Formula  Symmetry  Case  Theory  Remark  Result  measured
Ta$_2$W$_2$Cu  I4/mmm, no. 139  -  vdW-DF2  without LO-TO splitting  highest optical phonon frequency at Γ 183 cm-1  -
In$_2$Al$_2$PSb$_3$  R3m, no. 160  under biaxial strain of -1% in the (0001) plane  PBEsol  -  calculated band-gap energy 0.00 eV  -
Mg$_2$Cu  P6$_3$/mmc, no. 194  -  MS1  -  atomic volume 17.4 Å^3/atom  Mg2Cu (Fddd): volume 18.22 Å³/atom (diffraction)
MgBeSi$_2$As$_4$  I$\bar{4}$, no. 82  -  LDA  -  calculated band-gap energy 1.10 eV  -
NiGa$_2$S$_4$ (nickel gallium sulfide)  C2/m, no. 12  -4.5% uniaxial strain parallel to [010]  rVV10+SOC  -  net spin moment 0.00 μ_B/atom  -
TaMoVCrC$_2$  P4mm, no. 99  +1% uniaxial strain parallel to [110]  PBEsol  -  DOS near E$_F$ (about ±0.2 eV) 0.521 states/eV per atom; elastic strain energy 1.978 meV per atom; uniaxial normal stress (compression negative) 5.740 GPa  -
LiS (lithium disulfide)  P$\bar{6}$m2, no. 187  -  HSE06  -  calculated band-gap energy 1.15 eV  -
Ba3Ti2O7  Fmm2  -  TASK  -  calculated minimum vertical band gap 3.179 eV  -
double perovskite K$_2$LiAlH$_6$  -  under biaxial strain of +1.6% in the (001) plane  TASK  -  calculated band-gap energy 4.96 eV  -
Al$_3$P$_2$As  Pmn2$_1$, no. 31  -  PET-OMAD-S (machine-learned potential)  without LO-TO splitting  highest optical phonon frequency at Γ 446 cm-1  -
L10 PtMn  -  +1.6% axial strain along [001] at fixed cross-section  PBEsol+DMFT  -  highest long-lived on-site d-electron moment in the paramagnetic (PM) phase 3.959 μ_B; maximum instantaneous local moment of a d shell 4.059 μ_B  -
Sr$_2$AgGa  Fm$\bar{3}$m, no. 225  -  HSEsol  -  calculated band-gap energy 0.00 eV  -
GaAl3As2Bi2  P3m1  -  LAK  -  DOS near E$_F$ (about ±0.2 eV) 0.035 states/eV per atom  -
In5AlAs2Sb4  P3m1  +2% biaxial strain in the (0001) plane  r2SCAN+SOC  doubtful: the gap is so narrow that the bands may be crossed or inverted  calculated minimum vertical band gap 0.051 eV  -
Ga$_3$Al$_2$N$_4$As  Cm, no. 8  -  HSE06  doubtful: it includes the strain energy of another functional's geometry  formation energy per atom -0.68 eV atom⁻¹  -
ZrSn$_3$S$_3$Se$_5$  P3m1, no. 156  -  rVV10  -  G$_H$ 18.95 GPa; Young's modulus E in the Hill approximation 48.20 GPa; single-crystal elastic constant C11 104.0 GPa; single-crystal elastic constant C12 28.93 GPa; single-crystal elastic constant C13 16.17 GPa  -